Simulation summary

With DFT (r2SCAN), we obtain for TiVGe2 (space group P4/mmm, no. 123) an average volume per atom of 16.4 Å^3/atom. Calculations on ordered MoGe0.5Si0.5 (space group Fm-3m, no. 225) with DFT-PBEsol yield an average volume per atom of 14.3 Å^3/atom. Calculations on ordered Sn0.25Si0.75O2 (space group Immm, no. 71) with DFT-PBE yield an average volume per atom of 9.2 Å^3/atom. With PET-OMAD-S (machine-learned potential), we obtain for VW3N4 (space group P-6m2, no. 187) an average volume per atom of 9.7 Å^3/atom. Calculations on MgGeO2 (space group R-3m, no. 166) with SevenNet-l3i5 (machine-learned potential) yield an average volume per atom of 11.5 Å^3/atom. With PET-OMat-S (machine-learned potential), we obtain for zinc-blende ZnS ((001) plane strained biaxially by +1.5%) an average volume per atom of 20.5 Å^3/atom. In experiments on unstrained ZnS (F-43m), the volume is 20.51 Å³/atom (diffraction). Calculations on SrGaSiH (space group P3m1, no. 156) ((0001) plane strained biaxially by -2%) with PET-MAD-S 1.6 (machine-learned potential) yield an average volume per atom of 18.2 Å^3/atom. Measurements on unstrained SrGaSiH (P3m1) find a volume of 19.00 Å³/atom (diffraction). Calculations on ZrMoN2 (space group P-6m2, no. 187) with DFT (r2SCAN) yield an average volume per atom of 10.9 Å^3/atom. Calculations on Zr2TiC3 (space group P-3m1, no. 164) with vdW-DF2 yield an average volume per atom of 12.9 Å^3/atom. Calculations on Nb (niobium metal) (space group Im-3m, no. 229) (under 6 GPa pressure) with PET-OMAD-S (machine-learned potential) yield an average volume per atom of 16.9 Å^3/atom. Experimentally, Nb (Im-3m) at ambient pressure has a volume of 18.56 Å³/atom (diffraction). Calculations on ordered HgSe0.5Te0.5 (space group P-4m2, no. 115) with PET-OMAD-S (machine-learned potential) yield an average volume per atom of 31.7 Å^3/atom. Calculations on zinc-blende gallium(III) phosphide (space group F-43m, no. 216) (under 1 GPa pressure) with DFT-PBEsol yield an average volume per atom of 19.8 Å^3/atom. When GaP (F-43m) at ambient pressure is measured, the volume is 20.24 Å³/atom (diffraction). Calculations on α-tin ((001) plane strained biaxially by +1.5%) with MACE-MPA-0 (machine-learned potential) yield an average volume per atom of 36.2 Å^3/atom. Measurements on unstrained Sn (Fd-3m) find a volume of 34.19 Å³/atom (diffraction). With PET-OMAD-S (machine-learned potential), we obtain for Ga3NP2 (space group P3m1) an average volume per atom of 17.0 Å^3/atom. Calculations on rock-salt PbSe (space group Fm-3m) (at 6 GPa) with SCAN yield an average volume per atom of 26.5 Å^3/atom. Experimentally, PbSe (Fm-3m) at ambient pressure has a volume of 28.45 Å³/atom (120 K, diffraction). Calculations on AlBP2 (space group R3m, no. 160) with PET-OMAD-S (machine-learned potential) yield an average volume per atom of 15.8 Å^3/atom. Calculations on Al3AsSb2 (space group P3m1) with DFT-PBEsol yield an average volume per atom of 27.1 Å^3/atom. With DFT-PBE, we obtain for BN (space group F-43m) an average volume per atom of 6.0 Å^3/atom. In the lab, it shows a volume of 5.91 Å³/atom (diffraction). With DFT (r2SCAN), we obtain for fcc copper ((001) plane strained biaxially by -1.6%) an average volume per atom of 11.3 Å^3/atom. In the lab, unstrained Cu (Fm-3m) shows a volume of 11.81 Å³/atom (diffraction). Calculations on AgGa (space group P-6m2) with DFT (r2SCAN) yield an average volume per atom of 17.0 Å^3/atom. In the lab, AgGa (Pm-3m) shows a volume of 15.94 Å³/atom (diffraction). Calculations on SrGaGeH (space group P3m1) (+3% biaxial strain in the (0001) plane) with DFT-PBEsol yield an average volume per atom of 19.3 Å^3/atom. With PET-OMat-S (machine-learned potential), we obtain for double perovskite cesium sodium yttrium chloride an average volume per atom of 32.4 Å^3/atom. In experiments on it, the volume is 30.97 Å³/atom (diffraction). Calculations on TiPdGe (space group F-43m, no. 216) with PET-OMat-S+D3(BJ) (machine-learned potential) yield an average volume per atom of 17.0 Å^3/atom. When TiPdGe (P-62m) is measured, the volume is 15.52 Å³/atom (293 K, diffraction). With DFT (r2SCAN), we obtain for CaCu5-type YCu5 (space group P6/mmm) an average volume per atom of 14.5 Å^3/atom. Experimentally, it has a volume of 14.81 Å³/atom (diffraction).